DFT results

NaNCO [R3m], at 7.5 GPa by r2SCAN meta-GGA => cell volume per atom 11.6 Å³ per atom; vs measured: NaNCO (R3m) at ambient pressure: volume = 13.93 Å³/atom (diffraction)
15R-SiC [R3m], -0.8% uniaxial strain along [11-20] by r2SCAN meta-GGA => cell volume per atom 10.3 Å³ per atom; vs measured: unstrained SiC (P3m1): volume = 10.33 Å³/atom (diffraction)
Zn3In [P63/mmc] by r2SCAN+SOC => cell volume per atom 17.7 Å³ per atom
Al2In3NAs4 [Cm] by MACE-MPA-0 (machine-learned potential) => cell volume per atom 23.7 Å³ per atom